orthorhombic ZnSiN2 (space group #33)
functional: DFT (PBE)
remark: doubtful: it includes the strain energy of another functional's geometry
ΔHf: -0.77 eV atom⁻¹

hexagonal TiO (space group #189), Bi_Ti (6-fold site), site fraction 1/18
functional: DFT (PBE)
average DOS within approximately ±0.4 eV of the Fermi level: 0.246 states/eV per atom

Bi3Fe3S8 (space group R-3m)
functional: PET-OMat-S (machine-learned potential)
ΔHf: -0.20 eV atom⁻¹

hexagonal ordered Ge1.5Si1.5N4 (space group #174), O_N (next to 3 Ge), x_O = 6.25%
functional: mBJ
largest single-site spin moment (m_max): 0.119 Bohr magnetons

Bi3Sb3Se8S, 2D slab
functional: SevenNet-0 (machine-learned potential)
mixing enthalpy ΔH_mix with respect to BiSbS3 and BiSbSe3 in the same 2D structure: -1.583 meV atom⁻¹

Ga4Al2As3P3 (space group P1)
functional: r2SCAN meta-GGA
remark: doubtful
CBM effective mass: 0.20 m0

orthorhombic AlAs (space group #44), Zn_Al, -1.5% biaxial strain in the (110) plane, 1/16 doping
functional: DFT (PBEsol)
unit-cell parameter a: 3.957 Å
unit-cell parameter b: 4.058 Å
unit cell dimension c: 5.596 Å
⟨dNN⟩ (dopant site, 4-fold coordination): 2.424 Å
change in average atomic volume: -0.007 %

MgBi (space group P-6m2), (11-20) surface, 9.1 Å film
functional: PBE+D3(BJ)
remark: doubtful: it includes the strain energy of another functional's geometry
surface formation energy: 0.49 J/m²

CrB-type NiB(001) surface, 7.4 Å thick
functional: DFT (PBEsol)
average DOS within approximately ±0.2 eV of the Fermi level: 0.331 states/eV per atom

MnSiN2 (space group Pna21)
functional: r2SCAN meta-GGA
unit-cell parameter a: 5.235 Å
unit-cell parameter b: 6.445 Å
unit cell dimension c: 5.074 Å
measured: a = 5.248, b = 6.511, c = 5.07 Å (diffraction, on the paper's own axes)

orthorhombic ordered Sc0.5Al0.5N (space group #47), neutral Vac_Al, +1.6% biaxial strain in the (100) plane (cubic {110}), 64-atom supercell
functional: DFT (PBEsol)
mean outward relaxation of the nearest neighbours around the defect: 0.249 Å
largest displacement magnitude among host-lattice atoms: 0.281 Å

δ-GaSe (space group #186), 2D slab, 1-layer
functional: HSE06@PBE
ionization potential (IP): 6.25 eV
measured: GaSe (phase not stated): ionisation energy = 5.4 eV

Cd2SbPS6 (space group Cm), sheet, 1 layer
functional: PBE+D3
directionally averaged hole effective mass (harmonic mean): 0.607 m0

orthorhombic Mg2ZnS3 (space group #71), neutral Vac_Mg, 30 atoms per supercell
functional: DFT (PBE)
calculated width of the largest electronic gap close to EF: 1.684 eV
calculated energy gap between occupied and unoccupied states: 0.000 eV

Ti2BC (space group P21/m), (010) surface, 9.1 Å film
functional: r2SCAN meta-GGA
average DOS within approximately ±0.2 eV of the Fermi level: 0.465 states/eV per atom

trigonal NaAg2Cu3Cl6 (space group #157)
functional: HSE06 hybrid DFT
remark: doubtful: it includes the strain energy of another functional's geometry
ΔH_mix relative to AgCuCl2 (P3m1) and NaCuCl2 (P3m1): -4.798 meV atom⁻¹